DFT results

r²SCAN gives AsS₂ScSr₂ (I4/mmm) a total magnetic moment per atom of 0.0 μ_B/atom. HSE06 predicts that Li2MgSbH (P4/mmm) has a crystal density of 3.49 g/cm³ and a ΔE vs. competing phases of 58 meV per atom. DD-r²SCANH with spin-orbit coupling predicts that LiNbO3-type zinc tin trioxide (R3c) has a calculated energy band gap of 4.2 eV. Experimentally, it has a band gap of 3.4 eV. HSE06 gives Ag₂Ca₂Sn₂Te₅ (P3̄m1) a calculated energy band gap of 1.1 eV. r²SCAN, from the optical spectrum gives Li2Sb (Fm-3m) a Drude plasma frequency of 4.62 eV. r²SCAN+rVV10 with independent particles and HSE06's gap, at long wavelengths gives tetraphosphorus trisulfide (R3m) an independent-particle birefringence Δn in the long-wavelength limit of 0.231 and a static refractive index in the independent-particle approximation of 2.42. r²SCAN predicts that LiTi2Zn2Al (P4/mmm) has an average volume per atom of 15 Å^3/atom. r²SCAN predicts that BaN₂Th (P6₃/mmc) has a calculated direct band gap of 0.93 eV. r²SCAN predicts that F₇Lu₂Rb (Cmmm) has a heat of formation of -4.1 eV atom⁻¹. r²SCAN+rVV10 gives NaS₄Sb₂Tl (C2) an average volume per atom of 26 Å^3/atom. PBEsol predicts that La₂Pd₂Yb (Cmmm) has an electron-phonon resistivity at 300 K along the direction of highest conductivity of 39.54 micro-ohm cm, a ratio of the largest to the smallest principal resistivity of 1.86, a ρ_ph(77 K) from Ziman's resistivity formula of 11.14 micro-ohm cm, a relative temperature coefficient of the electron-phonon resistivity, d(ln ρ)/dT, at 300 K of 0.34 % per K, a Drude relaxation time at 300 K of 9.3 fs and a DFT-PBEsol intraband plasma frequency of 3.27 eV. r²SCAN predicts that H₂Li₂Pt (Immm) has a minimum plasma energy ħω_p over all directions of 0.99 eV, a ħω_p (largest principal component) of 5.85 eV, a r.m.s. velocity on the Fermi surface of 10.80 10⁵ m/s, a resistivity × mean free path (ρλ) of 28.2 10⁻¹⁶ Ω m², a resistivity times electron mean free path along the axis where the product is smallest of 16.5 10⁻¹⁶ Ω m² and a resistivity times electron mean free path along the axis where the product is largest of 524.6 10⁻¹⁶ Ω m². time-dependent LDA gives AlCaGa (Pnma) a position of the main maximum of −Im(1/ε) in TD-DFT of 13.2 eV. an independent-particle absorption spectrum (r²SCAN+rVV10, shifted to HSE06's gap) predicts that Rb2Pt3S4 (Fmmm) has a birefringence Δn at 589 nm of 0.074, an index of refraction at 589 nm of 2.72 and a calculated energy of the absorption threshold above the fundamental gap of 0.20 eV. r²SCAN predicts that Cd₅CsTl₄ (P3̄m1) has a crystal density of 7.95 g/cm³, a ΔE vs. competing phases of 56 meV per atom, a crystal binding energy relative to isolated atoms of 1.47 eV atom⁻¹ and a N(E_F) of 0.52 per eV per atom. LDA against the same mixture predicts that NaMg2Pd2Pt (P4/mmm) (compare: mixture) has a LDA decomposition energy (compound minus competing-phase mixture) of 48 meV per atom. r²SCAN predicts that half-Heusler GeIrTa has a calculated direct band gap of 1.99 eV. HSE06 gives Bi₂MgO₆Te (R3) a calculated direct band gap of 3.86 eV. r²SCAN+D4 predicts that AlGeTe₃ (P3̄m1) has a total magnetic moment per atom of 0.0 μ_B/atom. r²SCAN+rVV10 predicts that BrCl₃Cs₂Ge (Aem2) has an average volume per atom of 35 Å^3/atom. HSE06 gives CsAuI2Br (I4/mmm) a calculated energy band gap of 0.8 eV. r²SCAN+rVV10 gives B1 lead monoselenide an average volume per atom of 29 Å^3/atom. As measured, it has a volume of 28.45 Å³/atom (120 K, diffraction). r²SCAN predicts that NaTaS2 (P63/mmc) has a heat of formation of -1.4 eV atom⁻¹. optB86b-vdW predicts that RbIn2BrCl2 (Immm) has an average volume per atom of 34 Å^3/atom. r²SCAN+rVV10 predicts that NaLiNb2O6 (R3) has a crystal density of 4.59 g/cm³, a ΔE vs. competing phases of 18 meV per atom and a crystal binding energy relative to isolated atoms of 6.13 eV atom⁻¹. r²SCAN predicts that HfMo₆Na₈O₂₄ (P2₁/c) has a heat of formation of -2.3 eV atom⁻¹. r²SCAN predicts that B2 BeTi has a crystal density of 3.76 g/cm³, a ΔE vs. competing phases of 27 meV per atom, a crystal binding energy relative to isolated atoms of 4.40 eV atom⁻¹ and a N(E_F) of 0.24 per eV per atom. r²SCAN+rVV10 predicts that Bi₂HgS₄ (C2/m) has a calculated energy band gap of 1.4 eV. r²SCAN predicts that CI₂Mg₂O₃ (P321) has a heat of formation of -1.8 eV atom⁻¹. r²SCAN gives Al₂CaCu₂ (I4/mmm) a total magnetic moment per atom of 0.0 μ_B/atom. HSE06 gives HLuS (P6₃/mmc) a calculated energy band gap of 2.8 eV. r²SCAN predicts that CaLiP (Pnma) has a crystal density of 2.27 g/cm³, a ΔE vs. competing phases of -80 meV per atom and a crystal binding energy relative to isolated atoms of 3.55 eV atom⁻¹.